1. CuPSe [C2/c]: r²SCANh computed band gap 1.08 eV
2. Li₇Sc₂U₂N₈ [I4/mmm]: r²SCAN computed band gap 0.00 eV
3. Ti₃VN₄ [Pm3̄m]: r²SCAN computed band gap 0.00 eV
4. SrCaSn [Pnma]: HSE06 computed band gap 0.66 eV
5. Ti3IrC2 [P63/mmc]: r²SCAN computed band gap 0.00 eV
6. CuSiB₆ [Aea2]: HSEsol computed band gap 1.72 eV
7. CaHf₃Se₆Cl₂ [R3̄m]: HSE06 computed band gap 1.38 eV
8. Si4P3H7 [R3]: DD-r²SCANH computed band gap 4.72 eV
9. kesterite Cu₂CdGeS₄: HSE06 computed band gap 1.76 eV; vs experimental value: Cu2CdGeS4 (Pmn21): band gap = 2.04 eV (powder, external quantum efficiency edge)
10. ReTeSe [F4̄3m]: HSE06 computed band gap 0.61 eV
11. Cs₃PdSn₃Bi [P2₁/m]: GGA-PBE computed band gap 0.61 eV
12. AgCuSe [Cmcm]: r²SCAN+rVV10 computed band gap 0.00 eV
13. Li₄TlY₃O₈ [P4̄m2]: r²SCAN computed band gap 1.45 eV
14. LuNbO4 [P2/c]: GW (G₀W₀@r²SCAN) computed band gap 5.41 eV
15. LuTaO3(TeO3) [Pna21]: r²SCANh computed band gap 4.10 eV
16. CsTl₄AlS₄ [I4̄]: HSE06 computed band gap 2.57 eV
17. CsCrCoP₂ [I4̄m2]: r²SCAN computed band gap 0.00 eV
18. PtGeTe [Pca21]: HSE06 computed band gap 0.33 eV
19. CsCd₄As₃ [P4/mmm]: GGA-PBE computed band gap 0.23 eV
20. KCuSiAs₂ [I4̄m2]: HSE06 computed band gap 0.00 eV
21. CuScS₂ [P3m1]: DD-r²SCANH with spin-orbit coupling computed band gap 1.77 eV; vs experimental value: band gap = 1.8 eV (optical absorption)
22. BaPdCl₄ [I4/mcm]: HSE06 computed band gap 2.67 eV
23. RbLiWO₄ [Cc]: evGW0 computed band gap 7.78 eV
24. Li4PtHgGe2 [R3m]: r²SCAN computed band gap 0.00 eV